[DFT (PBE)] SnGeO₄ (Cmmm, orthorhombic): Debye characteristic temperature from elastic data = 585.8 K
[DFT-LDA] SiO₂ (Ama2, orthorhombic), (100)-plane biaxial strain: +2%: computed direct gap E_g,dir = 6.407 eV; vs lab value: unstrained SiO2 (P42/mnm): optical gap = 8.75 eV (single crystal, 290 K, optical absorption threshold)
[DFT (PBEsol)] YSc2InN4 (R-3m), -1.2% uniaxial strain along [0001]: atomic volume = 12.2 Å³/atom
[vdW-DF2] InC (P6₃/mmc, hexagonal) (remark: doubtful: it relaxed to a cell whose proportions differ from the given one's by over 8%; without LO-TO splitting): highest Γ-point phonon frequency = 434 1/cm
[WC] H₂TaNbSe₆ (Fm3̄m, cubic), at a pressure of 4 GPa: atomic volume = 23.6 Å³/atom
[r2SCAN meta-GGA] AgCu₂In (F4̄3m, cubic) (remark: doubtful: it includes the strain energy of another functional's geometry): ΔE_f = 0.08 eV/atom
[MACE-MPA-0 (machine-learned potential)] NiMn₃Te₄ (C2/m, monoclinic): bulk modulus K = 40 GPa
[DFT (PBE)] KBiGe2P4 (I-4): atomic volume = 24.6 Å³/atom
[DFT (PBEsol)] Mg₂NiCd₂Zn (F222, orthorhombic), +1% uniaxial deformation along [100]: near-Fermi-level density of states (DOS, window half-width ≈ 0.4 eV) = 0.305 states/eV per atom, energy relative to the unstrained structure = 0.175 meV/atom, uniaxial normal stress (compression negative) = 0.610 GPa
[r2SCAN meta-GGA] VHf₂NbO₈ (I4̄, tetragonal), fixed AlHf₂NbO₈ cell: ⟨d_NN⟩ = 1.942 Å, average nearest-neighbor distance at the 4-coordinate V site = 1.934 Å
[PET-MAD-S 1.6 (machine-learned potential)] Pb₂SeTe (R3̄m, rhombohedral): atomic volume = 32.4 Å³/atom
[rSCAN] CrFeBr6, sheet, -1.6% biaxial strain in its plane (remark: not the ground state): largest atomic spin magnetic moment = 3.903 μB
[r2SCAN meta-GGA] TiS2, sheet: mean in-plane stiffness (2D Young's modulus) = 85.23 N/m
[PET-MAD-S 1.6 (machine-learned potential)] Ga3Al4PAs6 (Cm), +2% biaxial strain in the (100) plane, other dimensions held: energy relative to the unstrained structure = 9.120 meV/atom, avg. in-plane stress (+ = tension) = 3.128 GPa
[MACE-MPA-0 (machine-learned potential)] RuNb₂N₃ (I4/mmm, tetragonal) (remark: doubtful: it relaxed to a cell whose proportions differ from the given one's by over 8%): isotropic shear modulus μ (Hill approximation) = 92.22 GPa, E_VRH = 254.3 GPa, C11 = 494.6 GPa, C12 = 271.9 GPa, C13 = 255.7 GPa, C33 = 606.0 GPa
[HSE06@PBE] TaSbO₅ (Cmmm, orthorhombic), at a pressure of 10 GPa: computed direct gap E_g,dir = 2.609 eV
[PBE+D4] Cu₂Br₃ (R3̄c, rhombohedral): near-Fermi-level density of states (DOS, window half-width ≈ 0.2 eV) = 0.875 states/eV per atom, spin polarization ratio near the Fermi energy = -29.46 %, largest atomic spin magnetic moment = 0.223 μB
[rev-vdW-DF2] TiMo2ReS8 (P-6m2): ΔE_f = -0.94 eV/atom
[HSE06 hybrid DFT] SrC₂ (C2/c, monoclinic), fixed CaC₂ cell: computed bandgap = 2.76 eV
[DFT (PBEsol)] MnCoGeSi (P21): lattice constant a = 4.537 Å, c-axis length = 4.543 Å, mass density = 7.668 g cm⁻³, ⟨d_NN⟩ = 2.323 Å, β (conventional cell) = 90.72 deg
[DFT (PBE)] W₃NbS₆Se₂ (P3m1, trigonal) (remark: doubtful: it includes the strain energy of another functional's geometry): ΔE_f = -0.81 eV/atom
[DFT (PBEsol)] V₂O₅ (Cmmm, orthorhombic), fixed Ta₂O₅ cell: ⟨d_NN⟩ = 1.914 Å, average nearest-neighbor distance at the 6-coordinate V site = 2.001 Å
[DFT (PBEsol)] Sc₃InAl₂N₆ (Cm, monoclinic): bulk modulus K = 216 GPa
[DFT (PBE)] α-ZrSi (Pnma): mass density = 5.577 g cm⁻³, ⟨d_NN⟩ = 2.610 Å, lattice constant a = 7.018 Å, length of lattice vector b = 3.804 Å, c-axis length = 5.322 Å, average nearest-neighbor distance at the 7-coordinate Zr site = 2.793 Å; vs lab value: density = 5.56 g/cm³ (B27 orthorhombic), a = 6.993, b = 3.784, c = 5.3 Å (powder, Debye-Scherrer XRD, on the paper's own axes)